r2SCAN+rVV10 predicts that diphosphorus triselenide [P21/c, monoclinic] has an incompressibility of 19 GPa.
r2SCANh gives Ag4TeS5 [P-1] a theoretical smallest direct gap of 1.91 eV, a theoretical fundamental gap including spin–orbit effects of 1.65 eV, a crystallographic density Dx of 4.71 g cm⁻³ and a decomposition energy ΔEd (compound minus competing phases) of 102 meV per atom.
r2SCAN gives the (110) surface of Zr5Sb4 [I4/m] an electron work function of 3.95 eV.
PBEsol predicts that CoNb4Si (102) [P4/mcc, tetragonal] (spin polarization neglected) has an electron work function of 3.93 eV.
r2SCAN+rVV10 predicts that GaInAuCuSe4 (102) [I-4, tetragonal] has a specific surface energy of 0.47 J/m².
r2SCAN gives hexagonal close-packed thulium (remark: 4f moments left out) a net spin moment of 0.59 μB per atom. As measured, Tm (P63/mmc) has a saturation moment per atom of 7.14 μB.
r2SCAN predicts that NbTi2Ge2 (201) [P4/mbm, tetragonal] has a specific surface energy of 2.00 J/m².
r2SCAN+rVV10 predicts that In24FeAs7Te24 [Cm, monoclinic] has a maximum magnetic moment on an individual atom of 2.50 μB and a volume magnetization μ0M of 0.01 T.
r2SCAN gives MgNi47Cu16 [I4/mmm] a theoretical electronic band gap of 0.00 eV.
r2SCAN predicts that Ti2Ge [P63/mmc, hexagonal] has a formation energy per atom of -0.61 eV per atom.
r2SCAN+U gives MoVAlO7 [Pnma, orthorhombic] a mean atomic volume of 14.0 Å^3/atom. Experiment gives MoVAlO7 (Pnma) a volume of 13.99 Å³/atom (293 K, diffraction).
DD-r2SCANH with spin-orbit coupling predicts that ordered In1.5Al0.5O3 [R-3, rhombohedral] has a theoretical electronic band gap of 4.51 eV.